DFT results

Calculations on neodymium orthoferrite (NdFeO3) with revPBE+D3 (remark: in its own antiferromagnetic order; 4f moments left out) yield a net magnetic moment of 0.00 μB/atom.
Calculations on orthorhombic Ba2YCu3O7 in No. 47 with HSEsol yield a net magnetic moment of 0.01 μB/atom.
With DFT (PBEsol), we obtain for WCl4 in C2/m a net magnetic moment of 0.00 μB/atom.
With r2SCAN-L, we obtain for TiB in Pnma a net magnetic moment of 0.00 μB/atom.
Calculations on SrFe2As2 in I4/mmm with HSEsol (remark: in its own antiferromagnetic order) yield a net magnetic moment of 0.00 μB/atom.
Calculations on trigonal RbFeMo2O8 in No. 164 with PBE+D3 (remark: D3 may have made this false; in its own antiferromagnetic order) yield a net magnetic moment of 0.00 μB/atom.
Calculations on MoPt2-type VPt2 with r2SCAN+rVV10 (remark: in its own antiferromagnetic order) yield a net magnetic moment of 0.00 μB/atom.
Calculations on Heusler Co2TiSn in Fm-3m with BLYP yield a net magnetic moment of 0.50 μB/atom. Experimentally, it has a saturation moment per atom of 0.5275 μB.
Calculations on fluorite EuF2 with PBE+D3 yield a net magnetic moment of 2.33 μB/atom.
With revPBE, we obtain for CsGdCdSe3 in Cmcm (remark: in its own antiferromagnetic order) a net magnetic moment of 0.00 μB/atom.
Calculations on monoclinic K6Yb3P5S20 in No. 15 with PBE+D3 yield a net magnetic moment of 0.09 μB/atom.
With r2SCAN0, we obtain for ilmenite NiTiO3 in R-3 (remark: in its own antiferromagnetic order) a net magnetic moment of 0.00 μB/atom. Measurements on it find a saturation moment per atom of 0.446 μB (in a saturating field, 1.5 K, pulsed-field magnetisation).
Calculations on beta-NiS with vdW-DF-cx yield a net magnetic moment of 0.00 μB/atom.
Calculations on C40 VSi2 with PBE+D3 yield a net magnetic moment of 0.00 μB/atom.
Calculations on blue bronze K3Mo10O30 with revPBE+D3 yield a net magnetic moment of 0.00 μB/atom.
With DFT-LDA, we obtain for γ′-Fe4N in No. 221 (remark: in its own antiferromagnetic order) a net magnetic moment of 0.00 μB/atom. In the lab, it shows a saturation moment per atom of 1.8 μB (γ', 0 K).
With B3LYP, we obtain for Mn5Si3O12 in Ia-3d a net magnetic moment of 1.15 μB/atom.
With RPBE, we obtain for inverse Heusler Fe2CoSi a net magnetic moment of 1.25 μB/atom. Experiment gives it a saturation moment per atom of 1.248 μB (inverse Heusler Xa (Hg2CuTi type)).
With DFT-LDA, we obtain for hexagonal PrNi5 in No. 191 (remark: 4f moments left out) a net magnetic moment of 0.06 μB/atom.
Calculations on orthorhombic Th2S3 in No. 62 with BLYP yield a net magnetic moment of 0.00 μB/atom.
With B3LYP, we obtain for Ti4Ni2O in Fd-3m a net magnetic moment of 0.52 μB/atom.
Calculations on C15 GdFe2 in No. 227 with r2SCAN meta-GGA yield a net magnetic moment of 1.15 μB/atom. Experiment gives it a saturation moment per atom of 1.18 μB (C15 Laves phase).
Calculations on cohenite (Fe3C) with BLYP yield a net magnetic moment of 1.43 μB/atom. Measurements on Fe3C (Pnma) find a saturation moment per atom of 1.2 μB (cementite, 291 K, average per Fe atom at 18 C).
With MS2, we obtain for rhombohedral Cr2(SO4)3 in No. 148 (remark: in its own antiferromagnetic order) a net magnetic moment of 0.00 μB/atom.